Pt3Cu4 (space group I4/mmm), (100)-oriented surface, thickness t = 6.8 Å | HISS | density of states within about 0.2 eV of the Fermi level: 0.296 states/eV per atom
Li2ScMnSe4 (space group P2/m), Va_Mn^0, cell size N_atoms = 32 | DFT (r2SCAN) | mean outward shift of the defect site's first shell of neighbours: 0.209 Å | largest shift of a host atom: 0.265 Å
InGaSSe (space group P2/m), Cd substituting for In, 1 in 8 | DFT (r2SCAN) (remark: doubtful: it includes the strain energy of another functional's geometry) | substitution energy: 1.4 eV
GdNbO4 (space group C2/c), Ta substituting for Nb, 1 in 4 | BEEF-vdW | net spin moment of the cell: 28 μB | largest spin moment on one atom: 6.760 μB
Hf3SnSe6Te2 (space group Cm), ultrathin sheet, thickness 1 layer | r2SCAN+D3(BJ) | cleavage energy: 0.3 J/m2
Mn2CoNi (space group I-4m2), (100)-oriented surface, thickness t = 7.0 Å | hybrid DFT (HSE06) (remark: doubtful) | work function: 3.9 eV
IrRh7 (space group Fm-3m), Va_Ir^0, 32-atom host supercell, Rh-rich regime | hybrid DFT (HSE06) (remark: doubtful: it includes the strain energy of another functional's geometry) | formation energy: 1.9 eV
Ti2Nb2GaC3 (space group P63/mmc) | hybrid DFT (HSE06) | density of states within about 0.4 eV of the Fermi level: 0.363 states/eV per atom
DyAgCu4 (space group F-43m) | DFT-PBEsol | largest spin moment on one atom: 4.769 μB
AgNi2Pd2Sn (space group Imm2) | DFT-PBEsol | density of states within about 0.4 eV of the Fermi level: 0.968 states/eV per atom
Zr5TaSb2 (space group C2/c) | DFT (r2SCAN) | density of states within about 0.4 eV of the Fermi level: 0.778 states/eV per atom
Nb4Rh (space group R-3m), (10-11)-oriented surface, thickness t = 11.4 Å | DFT-PBEsol | work function: 3.8 eV
RhCo4Ga5 (space group P4/mmm) | DFT-PBEsol (remark: doubtful) | spin polarisation near the Fermi level: 16.47 %
TiIrP (space group P31m), Te_P (9-fold site), 1 of 9 replaced | hybrid DFT (HSE06) (remark: doubtful: it includes the strain energy of another functional's geometry) | substitution energy: 2.7 eV
Pd5Se8 (space group I-4m2) | DFT (LDA) | density of states within about 0.4 eV of the Fermi level: 0.481 states/eV per atom
Sr2MgAg4Ga3 (space group P-4m2), Ga_i^0, cell size N_atoms = 30 | TM | density of states within about 0.4 eV of the Fermi level: 0.478 states/eV per atom
BaGa4Al3 (space group P4/mmm) | DFT (LDA) | elastic constant C33: 135.0 GPa | elastic constant C44: 46.88 GPa | Poisson's ratio (Hill average): 0.251
ordered LiBa0.5Sr0.5Sb (space group P-3m1), (11-20)-oriented surface, thickness t = 9.7 Å | PET-MAD-S 1.6+D3(BJ) (machine-learned potential) | surface energy: 0.8 J/m2
CsCuC2 (space group P42/mmc) | DFT (r2SCAN) | lattice constant a: 4.906 Å | lattice constant c: 9.301 Å [measured: a = 4.941 Å (X-ray powder diffraction)]
TlIn3Sc4O8 (space group Pm) | DFT-PBEsol | volume: 17 Å³/atom
MoRh2Co (space group I4/mmm) | r2SCAN+rVV10 (remark: doubtful: it includes the strain energy of another functional's geometry) | formation energy: -0.1 eV/atom
MoRu6Al5 (space group Immm), (001)-oriented surface, thickness t = 6.3 Å | HISS | density of states within about 0.2 eV of the Fermi level: 0.272 states/eV per atom
Hf2Si (space group I4/mcm), Pd_Si, with 12.5% palladium | DFT (r2SCAN) | density of states within about 0.4 eV of the Fermi level: 0.581 states/eV per atom
AuAl (space group P63/mcm), (0001)-oriented surface, thickness t = 7.1 Å | DFT (r2SCAN) (remark: doubtful) | density of states within about 0.2 eV of the Fermi level: 0.330 states/eV per atom